Calculated properties

GGA-PBEsol run on Fe4IrCoGe2 (space group P-4m2), Si_Ge, 1 in 8 finished: substitution energy = -0.91 eV
GGA-PBEsol run on ScMn4Al8 (space group I4/mmm), neutral V_Mn, 26-atom cell, from the pure elements finished: ΔEf = 1.84 eV
GGA-PBEsol run on SrI2-type europium(II) iodide finished: cell parameter a = 7.702 Å, lattice constant b = 14.77 Å, lattice parameter c = 8.076 Å; vs observed: a = 7.83 Å (X-ray diffraction, on the paper's own axes)
GFN1-xTB (tight binding) run on Nb2NiS4 (space group P-1) finished: electronic DOS in a window of about ±0.4 eV centered on the Fermi energy = 1.073 states/eV per atom
TM run on YScPt2 (space group P2_1/m), Ta_Y, 1 in 8 finished: electronic DOS in a window of about ±0.4 eV centered on the Fermi energy = 0.532 states/eV per atom
r2SCAN+SOC run on CaAu2GaAl (space group P4/nmm), (100) surface, 6.5 Å film finished: work function φ = 3.95 eV
r2SCAN+rVV10 run on Ag6GaSn (space group P4/mmm), Pd_Ag (next to 8 Ag and 4 Ga), 1 in 24 (remark: doubtful: it includes the strain energy of another functional's geometry) finished: substitution energy = -0.66 eV
EV93 run on Ni9Ga3B2C (space group P-3m1) finished: electronic DOS in a window of about ±0.4 eV centered on the Fermi energy = 0.557 states/eV per atom
GGA-PBEsol run on Ta4VN5 (space group P-6m2), neutral Vac_Ta (site 2 of 2), 40-atom cell finished: electronic DOS in a window of about ±0.4 eV centered on the Fermi energy = 0.220 states/eV per atom, spin polarization near EF = 2.39 %, net magnetic moment of the simulation cell (spin only) = 0.442 μB, maximum spin magnetic moment on a single atom = 0.046 μB
HSE run on AgCu2PS4 (space group Pmn2_1), Pb_Ag, 1 in 4 finished: computed widest band gap in the vicinity of the Fermi level = 1.333 eV, computed gap between the highest occupied and lowest unoccupied levels = 0.000 eV
GGA-PBEsol run on ScZr2P (space group Cmcm), Se_P, 1 in 6 finished: substitution energy = 0.34 eV
r2SCAN+D3(BJ) run on CuInSiO4 (space group Imma), Ga_Si, 1 in 6 (remark: doubtful: it includes the strain energy of another functional's geometry) finished: substitution energy = 2.48 eV
GGA-PBEsol run on Sr4CaO5 (space group I4/m), Cu_Ca, 1 in 4 finished: net magnetic moment of the simulation cell (spin only) = 1 μB, maximum spin magnetic moment on a single atom = 0.535 μB
N12 run on LiOH (space group P4/nmm), neutral O vacancy, 24-atom cell, from the pure elements (remark: doubtful: it includes the strain energy of another functional's geometry) finished: ΔEf = 4.38 eV
DFT-LDA run on shandite-type Pd3Tl2S2, neutral V_S, 28-atom cell, from the pure elements (remark: doubtful: it includes the strain energy of another functional's geometry) finished: ΔEf = 2.89 eV
GGA-PBEsol run on PuRu2Si2 (space group I4/mmm), Hf substituting for Pu, 1 in 5 finished: cell parameter a = 4.090 Å, lattice parameter c = 9.576 Å, average distance from the impurity site to the 16 nearest atoms = 3.128 Å, ΔV_atom/V_atom = -1.562 %